Calculated properties

1. NaCl-type HfC: PBEsol+SOC heat of formation -1.02 eV per atom; vs experiment: formation enthalpy -230.3 kJ/mol, or -1.193 eV/atom (B1, 298 K)
2. CoMo3 (Immm): HISS magnetization M 0.58 Bohr magnetons per atom
3. MgAl2Te4 (R-3m): HSE06+D3(BJ) calculated E_g 1.37 eV
4. BaAg2S2 (I4_1/amd): vdW-DF volume 28.5 Å^3/atom; vs experiment: BaAg2S2 (P-3m1): volume 23.97 Å³/atom (diffraction)
5. Ta2Al3Co3 (C222): PBEsol near-Fermi-level density of states (DOS, window half-width ≈ 0.4 eV) 0.947 states/eV per atom, spin polarisation of the electronic states near the Fermi level 3.30 %, ω_max(Γ) of the simulation cell 402.2 cm^-1, largest atomic spin magnetic moment 0.348 μB
6. ordered Ta2CSeTe0.5S0.5 (Cm): BEEF-vdW near-Fermi-level density of states (DOS, window half-width ≈ 0.4 eV) 0.232 states/eV per atom
7. CsAcSe2 (R-3m): r2SCAN+D3(BJ)-ATM static k value 10.7
8. RuAl (P2/m): MACE-MPA-0 (machine-learned potential) volume 13.9 Å^3/atom; vs experiment: RuAl (Pm-3m): volume 13.39 Å³/atom (diffraction)
9. InAl5As4Sb2 (P3m1): PET-OMAD-S (machine-learned potential) C44 25.35 GPa, Poisson's ratio (Hill) 0.290, empirically estimated Vickers hardness 4.257 GPa, longitudinal sound speed in the polycrystalline material 4.721 km s⁻¹, v_t (polycrystal) 2.565 km s⁻¹, elastic Debye temperature θ_D 289.1 K
10. ordered Nb2In0.5Ga0.5C (P-6m2): MACE-MPA-0 (machine-learned potential) Voigt–Reuss–Hill shear modulus 80.11 GPa, Hill-averaged Young's modulus 206.2 GPa, C11 265.0 GPa, C12 106.8 GPa, C13 114.1 GPa, C33 254.3 GPa
11. ScSbS3 (R3c): HSE06 calculated direct band gap 2.372 eV
12. Cu2MgSiS3Te (Cm): r²SCAN (remark: doubtful) m_h* (harmonic average over directions) 0.851 m_0